First-principles data

WMo2S4Se2 (space group P-6m2, #187) by optPBE-vdW -> calculated Eg 0.69 eV
C8H18N2Se4 (space group C2/m, #12) by SevenNet-0+D3(BJ) (machine-learned potential) (remark: doubtful: it relaxed to a cell whose proportions differ from the given one's by over 8%; without LO-TO splitting) -> ω_max(Γ) 3136 cm-1
Ag3In4 (space group C2/m, #12) by DFT (LDA) -> density of states within about 0.2 eV of the Fermi energy 0.415 states/eV per atom
Tl4HClBr2 (space group P2/m, #10) by DFT-PBEsol -> heat of formation -0.54 eV atom⁻¹
Hf2ZrSe4Te2 (space group P-3m1, #164), ε_biax = +1.5% in the (0001) plane, all other strains zero by r2SCAN+D3(BJ) (remark: doubtful: the gap is so narrow that the bands may be crossed or inverted) -> calculated Eg 0.08 eV
MgSnS2 (space group Pmm2, #25) by DFT-PBEsol -> relative energy E_rel (reference: Pmmm ordering) 4.948 meV atom⁻¹
isoferroplatinum (FePt3), at 10 GPa by DFT-PBEsol (remark: not the ground state) -> magnetic moment 1.06 μB per atom [measured: FePt3 (disordered, Fm-3m) at ambient pressure: saturation moment per atom = 1 μB (disordered by plastic deformation, 24.9 at.% Fe)]
TaZr4W5 (space group P4/mmm), on the lattice of TaNb4W5 by PET-MAD-S 1.6 (machine-learned potential) -> Hill-averaged shear modulus GH 21.44 GPa, Young's modulus (Voigt–Reuss–Hill average) 61.79 GPa, elastic tensor component C11 190.1 GPa, elastic tensor component C12 170.7 GPa, elastic tensor component C13 170.0 GPa, elastic tensor component C33 172.6 GPa
MnIrCoSn (space group F-43m), +2% uniaxial strain along [110], other dimensions held by CHGNet 0.3.0 (machine-learned potential) -> strain energy Es 3.143 meV atom⁻¹, uniaxial stress (+ tensile, − compressive) 3.149 GPa
CeLi2Zn3 (space group P6/mmm, #191) by DFT (LDA) (remark: doubtful: it includes the strain energy of another functional's geometry) -> heat of formation -0.09 eV atom⁻¹
RbKMgSnTe4 (space group P4222) by DFT-r2SCAN -> calculated Eg 0.68 eV
CsNa2As (space group Fm-3m, #225) by DFT (LDA) -> heat of formation -0.42 eV atom⁻¹
CaCoGe (space group P4/nmm, #129), at 3 GPa by HSE12s -> density of states within about 0.2 eV of the Fermi energy 0.324 states/eV per atom
TaNb4Ru5 (space group P2/m), +0.8% uniaxial strain along [001] by DFT-r2SCAN -> V/N 15.8 Å3/atom
Pb2GeSi (space group R3m) by DFT-HSE06 (remark: doubtful: it includes the strain energy of another functional's geometry) -> heat of formation 0.36 eV atom⁻¹
AuSn4P2 (space group C2/m, #12) by DFT (LDA) (remark: doubtful: it includes the strain energy of another functional's geometry) -> heat of formation -0.05 eV atom⁻¹
Ca2WTiO6 (space group C2/m, #12) by r2SCAN+rVV10 -> heat of formation -3.05 eV atom⁻¹
MoIn2SbO8 (space group Cmmm, #65) by PET-OMat-S (machine-learned potential) -> Hill-averaged shear modulus GH 70.86 GPa, Young's modulus (Voigt–Reuss–Hill average) 185.7 GPa, Poisson's ratio νH in the Hill approximation 0.311, longitudinal sound speed in the polycrystalline material 6.400 km/s, isotropic aggregate VS 3.354 km/s, Debye characteristic temperature from elastic data 479.5 K
MgCoGa (space group P4/nmm) by DFT-r2SCAN -> density of states within about 0.2 eV of the Fermi energy 0.309 states/eV per atom, Hill-averaged shear modulus GH 39.04 GPa, Young's modulus (Voigt–Reuss–Hill average) 101.1 GPa, elastic tensor component C11 155.2 GPa, elastic tensor component C12 41.38 GPa, elastic tensor component C13 51.67 GPa
Hf2MnNi3 (space group R-3m), spins up-up-down-down by DFT-r2SCAN (remark: doubtful) -> relative total energy (ferromagnetic start = 0) 139.5 meV per Mn atom
Ag2PdO2 (space group Immm), +1% biaxial strain in the (010) plane by DFT-PBEsol -> strain energy Es 0.932 meV atom⁻¹, average in-plane stress (σxx + σyy)/2 (tensile > 0) 1.315 GPa
Nb2V2C3N (space group R-3m, #166) by DFT-HSE06 -> bulk modulus K 331 GPa
Nb2Sn3S10 (space group C2/m, #12), +3% [010]/[100] shear strain by HSE06+D3(BJ) (remark: doubtful: the cells may differ in a second way, such as a distortion that only some of them made, so their differences needn't come from the stated change) -> calculated Eg 0.78 eV
LiRuNiGa (space group F-43m, #216) by DFT-r2SCAN -> density of states within about 0.2 eV of the Fermi energy 0.729 states/eV per atom, Fermi velocity averaged over the Fermi surface 4.303 10⁵ m/s, Hill-averaged shear modulus GH 68.10 GPa, Young's modulus (Voigt–Reuss–Hill average) 178.9 GPa, elastic tensor component C11 218.9 GPa, elastic tensor component C12 130.8 GPa
TiTaNbCo (space group F-43m, #216) by DFT-HSE06 (remark: doubtful: a missing or small moment may come from starting with too little spin, or none) -> minimum optical phonon frequency ω_min at the Γ point (imaginary modes negative) 171.1 cm-1
Pb3S2Te (space group Immm, #71) by TPSS (remark: doubtful: it includes the strain energy of another functional's geometry) -> heat of formation -0.48 eV atom⁻¹
MgCd2Hg2S5 (space group R3m, #160) by DFT-PBEsol -> V/N 24.6 Å3/atom
Ag2AuIn4 (space group C2/m) by DFT-HSE06 -> calculated Eg 0.00 eV
SiC (space group P3m1), -2% uniaxial strain along [1-100] by GFN1-xTB (tight binding) -> V/N 11.2 Å3/atom [measured: unstrained SiC (R3m): volume = 10.35 Å³/atom (diffraction)]
ScHfAl4 (space group F-43m, #216) by DFT-HSE06 (remark: doubtful: it includes the strain energy of another functional's geometry) -> heat of formation -0.51 eV atom⁻¹
TaPd2Ni (space group I4/mmm) by DFT-r2SCAN -> minimum optical phonon frequency ω_min at the Γ point (imaginary modes negative) 131.2 cm-1
Y4SnSbS2 (space group P2/m, #10) by PET-OMAD-S (machine-learned potential) -> Hill-averaged shear modulus GH 37.99 GPa, Young's modulus (Voigt–Reuss–Hill average) 97.38 GPa, Poisson's ratio νH in the Hill approximation 0.282, longitudinal sound speed in the polycrystalline material 4.714 km/s, isotropic aggregate VS 2.599 km/s, Debye characteristic temperature from elastic data 297.4 K